Simulation summary

PBEsol gives zincblende zinc(II) selenide (F4̄3m) (-1.5% isotropic strain within the (110) plane) a lowest optical phonon frequency at Γ (imaginary shown as negative) of 214.2 cm⁻¹. PBE predicts that PbCdSe₂ (P3m1) has a lowest optical phonon frequency at Γ (imaginary shown as negative) of 21.23 cm⁻¹. PET-OMAD-S (machine-learned potential) gives ordered Sn₀.₅Si₀.₅O₂ (Cmmm) (+0.8% isotropic strain within the (001) plane) a lowest optical phonon frequency at Γ (imaginary shown as negative) of 142.4 cm⁻¹. SevenNet-l3i5+D3(BJ) (machine-learned potential) gives ordered Sr₀.₅Ca₀.₅HfO₃ (Imm2) a lowest optical phonon frequency at Γ (imaginary shown as negative) of 51.62 cm⁻¹. vdW-DF-C09 gives As₂Pd (I4/mmm) a lowest optical phonon frequency at Γ (imaginary shown as negative) of 16.32 cm⁻¹. MACE-MPA-0 (machine-learned potential) predicts that a nanosheet of ScSbSe₂Te (in-plane strain: +0.5%, biaxial) has a lowest optical phonon frequency at Γ (imaginary shown as negative) of 53.43 cm⁻¹. PET-OMat-S (machine-learned potential) gives AgS₄I (I4₁/a) a lowest optical phonon frequency at Γ (imaginary shown as negative) of -117.1 cm⁻¹. revPBE predicts that WC-type molybdenum phosphide has a lowest optical phonon frequency at Γ (imaginary shown as negative) of 387.1 cm⁻¹. PBEsol gives Cs₄SnS₄ (P4̄3m) (+3.6% isotropic strain within the (001) plane) a lowest optical phonon frequency at Γ (imaginary shown as negative) of 20.58 cm⁻¹, a one-third of the trace of the high-frequency dielectric tensor of 3.723, a n∞ (orientational average) of 1.929 and a ne − no of 0.043. PBEsol gives CsTlTiH₆ (P3m1) a lowest optical phonon frequency at Γ (imaginary shown as negative) of 59.50 cm⁻¹, a one-third of the trace of the high-frequency dielectric tensor of 8.229 and a n∞ (orientational average) of 2.869. MACE-MPA-0 (machine-learned potential) gives Ge₅Si (P3m1) (+0.75% isotropic strain within the (112̄0) plane) a lowest optical phonon frequency at Γ (imaginary shown as negative) of 64.68 cm⁻¹. rigid-ion Morse (force field) gives cubic calcium zirconium oxide (at a pressure of 1.5 GPa) a lowest optical phonon frequency at Γ (imaginary shown as negative) of -90.17 cm⁻¹. PET-OMAD-S+D3(BJ) (machine-learned potential) predicts that ordered GaTe₀.₅Se₀.₂₅S₀.₂₅ (P3m1) has a lowest optical phonon frequency at Γ (imaginary shown as negative) of 23.41 cm⁻¹. PET-MAD-S 1.6 (machine-learned potential) predicts that TaNb3C4 (Pmm2) has a lowest optical phonon frequency at Γ (imaginary shown as negative) of 102.4 cm⁻¹. PBE+D3(BJ) predicts that α-SnO (P4/nmm) (+1.2% biaxial strain in the (001) plane) has a lowest optical phonon frequency at Γ (imaginary shown as negative) of 108.8 cm⁻¹. LDA predicts that ZnSnO₂ (P4/nmm) has a lowest optical phonon frequency at Γ (imaginary shown as negative) of -108.5 cm⁻¹. LDA predicts that Al₃AsSb₂ (Imm2) (+1.6% isotropic strain within the (001) plane) has a lowest optical phonon frequency at Γ (imaginary shown as negative) of 65.54 cm⁻¹. PBEsol predicts that LaAgO₂ (R3̄m) (at a pressure of 10 GPa) has a lowest optical phonon frequency at Γ (imaginary shown as negative) of 83.05 cm⁻¹, a one-third of the trace of the high-frequency dielectric tensor of 5.184, a n∞ (orientational average) of 2.277 and a ne − no of -0.118. PW91 gives trinickel boride (R3̄c) a lowest optical phonon frequency at Γ (imaginary shown as negative) of 81.76 cm⁻¹. PET-OMat-S (machine-learned potential) predicts that Al₃P₂As (P3m1) (lattice parameters set to Ga₃P₂As values) has a lowest optical phonon frequency at Γ (imaginary shown as negative) of 74.81 cm⁻¹. PBEsol predicts that KAg₂PS₄ (I4̄2m) has a lowest optical phonon frequency at Γ (imaginary shown as negative) of 28.43 cm⁻¹, a one-third of the trace of the high-frequency dielectric tensor of 6.273 and a n∞ (orientational average) of 2.505. PET-OMat-S (machine-learned potential) predicts that YScN₂ (P4/mmm) (under uniaxial strain of -4.5% in the [100] direction, other dimensions fixed) has a lowest optical phonon frequency at Γ (imaginary shown as negative) of -160.3 cm⁻¹. MACE-MPA-0 (machine-learned potential) predicts that CoAgAl₂ (P4mm) has a lowest optical phonon frequency at Γ (imaginary shown as negative) of 120.1 cm⁻¹. PET-OMat-S (machine-learned potential) gives BiPSe₄ (Cm) a lowest optical phonon frequency at Γ (imaginary shown as negative) of -44.62 cm⁻¹. PET-OMAD-S (machine-learned potential) predicts that Bi2VPO8 (I-4) has a lowest optical phonon frequency at Γ (imaginary shown as negative) of 74.66 cm⁻¹. PET-OMAD-S (machine-learned potential) gives CaCd₂P₂ (P3̄m1) (lattice parameters set to CaCd₂As₂ values) a lowest optical phonon frequency at Γ (imaginary shown as negative) of 67.64 cm⁻¹. Tersoff (force field) gives wurtzite Si₀.₅Ge₀.₅ (under uniaxial strain of +2.4% in the [112̄0] direction, other dimensions fixed) a lowest optical phonon frequency at Γ (imaginary shown as negative) of 123.2 cm⁻¹. PET-OMAD-S (machine-learned potential) gives zinc silicon nitride (P3m1) (at a pressure of 6 GPa) a lowest optical phonon frequency at Γ (imaginary shown as negative) of 171.6 cm⁻¹. SevenNet-0 (machine-learned potential) gives Li₂NbBiO₆ (R3) a lowest optical phonon frequency at Γ (imaginary shown as negative) of 99.49 cm⁻¹. GFN1-xTB (tight binding) predicts that Si3Ge5 (P-43m) has a lowest optical phonon frequency at Γ (imaginary shown as negative) of 69.57 cm⁻¹. Experiment gives KMgF3 (Pm-3m) an electronic permittivity of 1.85 (single crystal, infrared reflectivity at room temperature) and a refractive index of 1.404 (at 632.8 nm). PBEsol+D3(BJ) gives parascandolaite (potassium magnesium trifluoride) a lowest optical phonon frequency at Γ (imaginary shown as negative) of 154.2 cm⁻¹, a one-third of the trace of the high-frequency dielectric tensor of 2.129, a n∞ (orientational average) of 1.459 and a ne − no of 0.000. PBEsol predicts that CuGaSTe (R3m) (under uniaxial strain of +2% in the [0001] direction, other dimensions fixed) has a lowest optical phonon frequency at Γ (imaginary shown as negative) of 50.91 cm⁻¹.